Computed values

FeCo2PtNi4 in P4mm, Pt_Co^× defect, 32-atom simulation cell by r2SCAN → average outward displacement of the defect's nearest neighbors 0.049 Å, max. displacement of host atoms 0.066 Å
Ni2Mo3O8 in P63mc, neutral O vacancy (next to 3 Mo), 26-atom cell by r²SCAN+rVV10 → computed maximum gap around the Fermi energy 0.858 eV, computed E_gap (HOMO-LUMO) 0.858 eV; vs experiment: undoped Ni2Mo3O8 (polar hexagonal A2Mo3O8 (kamiokite type), P63mc): band gap = 1.7 eV (single crystal, optical transmittance)